Sr2AgInO4 [P4/mmm]
functional: PBE
V/N: 18.2 Å³ per atom

BiVC2 [#186]
functional: PBE+D3(BJ)
V/N: 16.6 Å³ per atom

ordered PbHgS0.5Se1.5 [#6]
functional: PBE
V/N: 30.1 Å³ per atom

Li4Y3GaSe8 [#160]
functional: PBE
V/N: 28.4 Å³ per atom

Sr2BiTaO6 [P4/mmm]
functional: r2SCAN
V/N: 15.2 Å³ per atom

C54 titanium disilicide, -1% biaxial strain in the (001) plane
functional: MACE-MPA-0 (machine-learned potential)
V/N: 13.8 Å³ per atom
experimental value: unstrained TiSi2 (Fddd): volume 14.14 Å³/atom (diffraction)

SrPbTi2O6 [#107]
functional: PBE+U
V/N: 12.7 Å³ per atom

trigonal Se [P3121]
functional: PBE
V/N: 29.5 Å³ per atom
experimental value: volume 27.26 Å³/atom (diffraction)

LiBGeO4 [#82], +1.2% biaxial strain in the (001) plane
functional: PBEsol
V/N: 10.1 Å³ per atom
experimental value: unstrained LiBGeO4 (I-4): volume 9.99 Å³/atom (diffraction)

TaWTiN3 [Cm], -0.5% uniaxial strain along [010]
functional: PBE
V/N: 10.3 Å³ per atom

MgSnAs2 [#160]
functional: SevenNet-0 (machine-learned potential)
V/N: 28.9 Å³ per atom

Ge2SiC [#115], +1% biaxial strain in the (001) plane
functional: GFN1-xTB (tight binding)
V/N: 18.2 Å³ per atom

Al3NPAs [#156], +2.4% uniaxial strain along [0001]
functional: LDA
V/N: 17.4 Å³ per atom

EuMg2Sb2 [#164]
functional: MACE-MPA-0 (machine-learned potential)
V/N: 29.7 Å³ per atom
experimental value: volume 29.49 Å³/atom (diffraction)

AlSb (aluminum antimonide) [#63], +3% uniaxial strain along [010]
functional: r²SCAN+D3(BJ)+SOC
remark: doubtful: it relaxed to a cell whose proportions differ from the given one's by over 8%
V/N: 24.6 Å³ per atom
experimental value: unstrained AlSb (F-43m): volume 28.86 Å³/atom (diffraction)

RbNaNiF4 [#107]
functional: SevenNet-0 (machine-learned potential)
V/N: 16.2 Å³ per atom

MgGeO3 (magnesium metagermanate) [#99], at 0.5 GPa
functional: PET-OMat-S+D3(BJ) (machine-learned potential)
V/N: 11.5 Å³ per atom
experimental value: MgGeO3 (C2/c) at ambient pressure: volume 10.88 Å³/atom (293 K, diffraction)

Sn5Ge4C [#160]
functional: PBEsol
V/N: 25.9 Å³ per atom

ordered MoS1.5Te0.5 [#44], +1.6% uniaxial strain along [100]
functional: PET-MAD-S 1.6+D3(BJ) (machine-learned potential)
V/N: 20.1 Å³ per atom

MgMnPtO4 [#74]
functional: PBE+U
V/N: 11.9 Å³ per atom

KInHf2Se6 [Amm2], at 4 GPa
functional: PBEsol
V/N: 26.0 Å³ per atom

CuAuSn8 [#21]
functional: r2SCAN
V/N: 24.7 Å³ per atom

Mg2GeSiN4 [I-4], at 5 GPa
functional: PBE
V/N: 11.2 Å³ per atom

AgCu2In [#216], at 6 GPa
functional: PBEsol
V/N: 14.4 Å³ per atom